We ran r2SCAN on ZrSi in #63 and found that its atomic volume is 20.8 Å³/atom. In experiments on it, the volume is 17.49 Å³/atom (diffraction).
We ran mBEEF on LaAuGa2Al4 in P4/mmm and found that its atomic volume is 19.3 Å³/atom.
When ScTaN<sub>2</sub>O in #42 is calculated with MACE-MPA-0 (machine-learned potential), the atomic volume is 12.7 Å³/atom.
When SrIrGe<sub>3</sub> in #107 is calculated with HSE06, the atomic volume is 20.2 Å³/atom.
We ran r²SCAN-L on TaMo<sub>5</sub> in #10 (+2% strain applied along the [100] axis) and found that its atomic volume is 16.3 Å³/atom.
We ran r2SCAN on PtCd2 in Cmcm and found that its atomic volume is 18.1 Å³/atom.
When Ca<sub>3</sub>CoC<sub>4</sub> in #12 is calculated with mBEEF, the atomic volume is 15.7 Å³/atom.
When LiZn<sub>2</sub>AlO<sub>4</sub> in #121 is calculated with r²SCAN+D4, the atomic volume is 10.8 Å³/atom.
When Ta2PdSi2 in Immm is calculated with LDA, the atomic volume is 14.6 Å³/atom.
When Cs2TeCl4I2 in I4/mmm is calculated with TM, the atomic volume is 35.4 Å³/atom.
When A15 Cr<sub>3</sub>Si (biaxially strained by -3.6% in the (001) plane) is calculated with r2SCAN, the atomic volume is 10.7 Å³/atom. In experiments on unstrained Cr3Si (Pm-3n), the volume is 11.81 Å³/atom (diffraction).
When YAgNiB<sub>2</sub>C in #119 is calculated with SevenNet-l3i5 (machine-learned potential), the atomic volume is 12.4 Å³/atom.
When WAlO<sub>4</sub> in #12 (biaxially strained by +2% in the (001) plane) is calculated with PBEsol, the atomic volume is 10.1 Å³/atom. Experiment gives unstrained WAlO4 (C2/m) a volume of 9.78 Å³/atom (diffraction).
When LiZrPtGa in #216 is calculated with optB88-vdW, the atomic volume is 15.9 Å³/atom.
We ran SCAN+rVV10 on ZnGa<sub>2</sub>SiP<sub>4</sub> in #121 and found that its atomic volume is 19.4 Å³/atom.
We ran LDA on CaIn<sub>2</sub>Te<sub>4</sub> in #66 and found that its atomic volume is 32.4 Å³/atom.